DFT results

- Heusler Co<sub>2</sub>FeSi: DFT-PBE lattice constant a 5.620 Å, density 7.551 g/cm³, mean distance to the nearest neighbour 2.434 Å [measured: a = 5.64 Å (Heusler)]
- ScBN<sub>2</sub> (R3m): DFT-PBEsol hole mass (harmonic mean over directions) 2.571 m_e
- Zr<sub>4</sub>Hf<sub>3</sub>N<sub>7</sub> (C2/m): DFT-r2SCAN volume 11.8 Å³/atom
- CaSnO<sub>2</sub>, nanosheet: DFT-PBE ionization potential 3.82 eV
- AlB2-type TaB<sub>2</sub> (P6/mmm), at the lattice parameters of MoB<sub>2</sub>: DFT-PBEsol elastic Debye temperature 699.8 K [measured: unstrained TaB2 (P6/mmm): Debye temperature 545 K]
- Ti<sub>8</sub>C<sub>5</sub> (R-3m), P = 8 GPa: DFT-PBE volume 11.9 Å³/atom
- cubic perovskite PbHfO<sub>3</sub>, P = 5 GPa: DFT-PBE volume 13.8 Å³/atom [measured: PbHfO3 (Pbam) at ambient pressure: volume 14.12 Å³/atom (diffraction)]
- WMoSi<sub>4</sub> (C2/m), [001]–[010] shear strain: +3%: DFT-PBE density of states within about 0.2 eV of the Fermi level 0.089 states/eV per atom, energy relative to the unstrained cell 7.633 meV/atom, shear stress 5.879 GPa